compound; symmetry; system; theory; volume per atom [A^3/atom]; expt.
Ga3AlSb4; Pmm2, No. 25; -; PET-MAD-S 1.6 (machine-learned potential); 29.1; -
CuCrO2; Cmcm; +3% uniaxial strain along [100]; GGA-PBEsol; 10.6; unstrained CuCrO2 (R-3m): volume = 10.91 Å³/atom (diffraction)
BaMgZnAl; F-43m, No. 216; at 1.5 GPa; HSE; 25.2; -
In2Al2As3P; R3m, No. 160; -; HSE; 24.9; -
GeSn8C; R3m, No. 160; -; r2SCAN+rVV10; 29.7; -
CaLuS2; R-3m, No. 166; -; rev-vdW-DF2; 20.6; -
SrHfO3; Cmcm, No. 63; -1% biaxial strain in the (001) plane; PET-MAD-S 1.6+D3(BJ) (machine-learned potential); 13.4; -
InAl2N3; Cmc21, No. 36; -; GGA-PBEsol; 11.9; -